Calculations on cubic TaZrK2O6 [Fm-3m, no. 225] with DFT-LDA yield a calculated Eg of 0.0 eV.

Calculations on Ga2AlB2N5 [R3m] with r2SCAN meta-GGA yield a calculated Eg of 3.4 eV.

Calculations on hexagonal VWC2 [P-6, no. 174] with HSE03 yield a calculated Eg of 0.0 eV.

Calculations on orthorhombic MgAg2GeS2Te2 [Fmm2, no. 42] with DFT-LDA yield a calculated Eg of 0.0 eV.

With r2SCAN+D3(BJ)-ATM, we obtain for anti-CdI2-type Ti2O [P-3m1] (-2% uniaxial strain along [1-100]) a calculated Eg of 0.0 eV.

Calculations on tetragonal aluminium monoxycarbide [I-42d, no. 122] with evGW0@r2SCAN yield a calculated Eg of 3.2 eV.

With r2SCAN meta-GGA, we obtain for tetragonal SnGaMn [I4mm, no. 107] ((001) plane strained biaxially by +1%) a calculated Eg of 0.0 eV.

Calculations on La2Rh [R-3m] with revTPSS yield a calculated Eg of 0.0 eV.

Calculations on cubic NiCaBaSbO6 [F-43m, no. 216] with TPSS yield a calculated Eg of 0.0 eV.

Calculations on Mn2CoZn [P4mm] (at 5 GPa) with HSE12s yield a calculated Eg of 0.0 eV.

Calculations on tetragonal strontium hafnium oxide ((100) plane strained biaxially by +4.5%) with GLLB-SC yield a calculated Eg of 6.5 eV. In the lab, unstrained SrHfO3 (cubic perovskite, Pm-3m) shows a band gap of 6.1 eV.

With SOGGA, we obtain for tetragonal Zn4HfSc [P4/mmm, no. 123] a calculated Eg of 0.0 eV.

With v2-sregTM, we obtain for monoclinic ZnCP2 [C2/m, no. 12] a calculated Eg of 0.0 eV.

Calculations on InAl3P2Sb2 [Cm] (+1.5% shear strain between [010] and [001]) with HSE06 hybrid DFT yield a calculated Eg of 1.3 eV.

Calculations on monoclinic Mo3TaCN [Cm, no. 8] with HSE06 hybrid DFT yield a calculated Eg of 0.0 eV.

Calculations on monoclinic AuAgNi8 [P2/m, no. 10] with PBEsol+SOC yield a calculated Eg of 0.0 eV.

Calculations on tetragonal ordered Ga0.25Al0.75N [P-4m2, no. 115] ((001) plane strained biaxially by -3.6%) with AM05 yield a calculated Eg of 2.9 eV. As measured, Ga0.25Al0.75N (alloy, wurtzite, P63mc) has a band gap of 5.25 eV (film, 300 K, deep-UV photoluminescence).

With AM05, we obtain for orthorhombic SnAu2Ba2 [Immm, no. 71] ((100) plane strained biaxially by -1.5%) a calculated Eg of 0.0 eV.

Calculations on orthorhombic AlGaMgO4 [Imma, no. 74] (constrained to the MgInAlO4 lattice) with DD-r2SCANH yield a calculated Eg of 6.4 eV.

Calculations on rhombohedral ordered Si0.25Ge0.75 [R3m, no. 160] with DFT (PBEsol) yield a calculated Eg of 0.4 eV.

Calculations on tetragonal manganese monosulfide [I-4m2, no. 119] with DD-r2SCANH yield a calculated Eg of 3.6 eV.

Calculations on orthorhombic InSbTe3 [Cmc21, no. 36] with HISS yield a calculated Eg of 0.5 eV.

Calculations on triclinic Ge4RuP4 [P1, no. 1] ((001) plane strained biaxially by +1.5%) with DFT (PBEsol) yield a calculated Eg of 0.9 eV.

With r2SCAN meta-GGA, we obtain for Co2Ir2Ni [Cm] a calculated Eg of 0.0 eV.

With HSE06 hybrid DFT, we obtain for hexagonal InMn [P6/mmm, no. 191] (+2% strain along [11-20], no Poisson relaxation) a calculated Eg of 0.0 eV.

With HSE06 hybrid DFT, we obtain for hexagonal GaMn2C [P63/mmc, no. 194] (constrained to the Mo2GaC lattice) a calculated Eg of 0.0 eV.

With TM, we obtain for orthorhombic AuPt3 [Cmmm, no. 65] a calculated Eg of 0.0 eV.

With HSE06 hybrid DFT, we obtain for orthorhombic ordered Ga0.75Al0.25P0.5As0.5 [Fmm2, no. 42] (shear strain of +3.6% between the [010] and [001] directions) a calculated Eg of 1.7 eV.

Calculations on orthorhombic NbRbSe3 [Cmc21, no. 36] ((001) plane strained biaxially by +2%) with r2SCAN meta-GGA yield a calculated Eg of 0.2 eV.

With HSE06 hybrid DFT, we obtain for RaAlO6I [P312] a calculated Eg of 4.6 eV.

With HSE06 hybrid DFT, we obtain for trigonal TaHfS3Se [P3m1, no. 156] a calculated Eg of 0.0 eV.

Calculations on triclinic ordered Al0.5In0.5GaS2Se [P1, no. 1] (uniaxially strained by +0.8% along [010]) with DD-RSH-CAM yield a calculated Eg of 2.1 eV.